Simulation summary

At the HSE03 level, Ag2CuIn (P4/mmm) shows a theoretical bandgap of 0.00 eV.

At the HISS level, BaSrPb$_2$O$_6$ (barium strontium lead oxide) (Imm2) shows a theoretical bandgap of 1.23 eV.

At the hybrid DFT (HSE06) level, the Mg-Zr-Au-Zn compound MgZrAuZn (F$\bar{4}$3m) shows a theoretical bandgap of 0.00 eV.

At the DD-r2SCANH level, Pb$_2$Sn$_2$Se$_2$STe (Cm) shows a theoretical bandgap of 0.56 eV.

According to optB88-vdW, the Sr-Zn-Pt-Sn compound SrZnPt$_2$Sn (I$\bar{4}$m2) has a theoretical bandgap of 0.00 eV.

According to hybrid DFT (HSE06), KLaAg$_2$I$_6$ (potassium lanthanum silver iodide) (R3) has a theoretical bandgap of 2.90 eV.

At the HISS level, TaW2 (Fd-3m) shows a theoretical bandgap of 0.00 eV.

According to DFT-LDA, kesterite copper zinc germanium sulfide (+1.5% biaxial strain in the (110) plane) has a theoretical bandgap of 0.57 eV. As measured, unstrained Cu2ZnGeS4 (I-4) has a band gap of 2.25 eV (single crystal, spectroscopic ellipsometry at room temperature).